Simulation summary

In6SbAs4P (Cm) by GGA-PBEsol -> shear modulus (Hill average) 24.85 GPa, Young's modulus (Hill average) 64.70 GPa, highest zone-centre vibration of the computed cell 301.3 cm⁻¹, energy of mixing from In3As2P and In3SbAs2 in the Cmc21 structure 6.656 meV/atom, Poisson's ratio (Hill average) 0.301, Vickers hardness (empirical estimate) 3.753 GPa
Zr$_6$CN$_5$ (P2/m), neutral C-on-N antisite (site 2 of 3), 24 atoms/cell by GGA-PBEsol -> mean outward shift of the defect site's first shell of neighbours -0.015 Å, largest shift of a host atom 0.032 Å
gallium aluminum phosphide GaAl$_6$P$_7$ (Cm), neutral P-site vacancy (site 1 of 7), 42 atoms/cell by LDA (remark: doubtful: the moment doesn't fit the electron count, so bands are partly filled on this k-mesh) -> net spin moment of the cell 0.644 μB, largest spin moment on one atom 0.043 μB
ordered Cd$_{0.5}$Hg$_{0.5}$BeS$_2$ (P3m1) by GGA-PBE -> volume 20.0 Å³ per atom
face-centered cubic aluminium(110), film 5.7 angstroms in thickness by GGA-PBEsol -> surface energy 1.09 J/m² [observed: Al (Fm-3m): mean surface energy 0.98 J/m² (solid-vapor surface)]
zinc aluminum hafnium nitride ZnAl$_4$HfN$_6$ (Cm) by LDA (remark: doubtful: it includes the strain energy of another functional's geometry) -> energy of formation -1.57 eV per atom
C40 tantalum digermanide by SevenNet-0 (machine-learned potential) -> energy of formation -0.26 eV per atom
Na3As-type trisodium antimonide(0001), film 14.2 angstroms in thickness by revTPSS -> electron affinity 2.03 eV [observed: Na3Sb (P63/mmc): electron affinity 2.1 eV]
ordered Ge$_{0.5}$Si$_{0.5}$O$_2$(010) (P2$_1$/c), film 8.7 angstroms in thickness by PBE+D3 (remark: doubtful: it includes the strain energy of another functional's geometry) -> surface energy 1.18 J/m²
β-Y2Si2O7 (C2/m) by GLLB-SC -> theoretical smallest direct gap 8.756 eV
SnPb$_2$SeTe$_2$(10$\bar{1}$0) (P$\bar{3}$m1), film 15.4 angstroms in thickness by HSE -> ionization potential 4.58 eV
MoSeTe (Cm) by HSE06@PBE -> theoretical band gap 1.11 eV
ScInAlN3 (P3m1) by revPBE -> theoretical smallest direct gap 2.325 eV
ordered W$_{0.75}$Mo$_{0.25}$S$_2$ (P$\bar{6}$m2), Sb atom occupying a S lattice site (site 2 of 4), 1/24 substitution by rVV10 (remark: doubtful) -> substitution energy 2.85 eV
fcc La (Fm-3m) by RPBE -> density of states within about 0.2 eV of the Fermi level 2.019 states/eV per atom, mean Fermi velocity 3.604 10⁵ m/s
VSb2 (I4/mcm), (101) surface, 8.4 Å film by GGA-PBEsol -> surface energy 0.89 J/m²
K5Cl4I (C2/m), neutral Cl vacancy (site 2 of 2), 30-atom cell by GGA-PBEsol -> largest spin moment on one atom 0.010 μB
TlGaTe2 (I4/mcm), (101) surface, 10.5 Å film by LDA -> electron affinity 4.44 eV
ordered BeCd$_{0.5}$Zn$_{0.5}$Te$_{1.5}$Se$_{0.5}$ (Cm) by GGA-PBEsol -> volume 24.7 Å³ per atom
GaBNSb(11$\bar{2}$0) (R3m), film 5.2 angstroms in thickness by LDA -> density of states within about 0.2 eV of the Fermi level 0.234 states/eV per atom
α-Sn (Fd-3m) by MACE-MPA-0 (machine-learned potential) -> volume 35.8 Å³ per atom [observed: volume 34.19 Å³/atom (diffraction)]
orthorhombic TaNi$_3$ by WC -> density of states within about 0.2 eV of the Fermi level 0.609 states/eV per atom
Mg-Cd-Ag-In compound Mg$_{12}$CdAgIn$_2$ (I4/mmm) by MACE-MPA-0 (machine-learned potential) -> energy of formation -0.08 eV per atom
ordered BaSn$_{0.5}$Ge$_{2.5}$ (Amm2) by r²SCAN -> density of states within about 0.4 eV of the Fermi level 0.303 states/eV per atom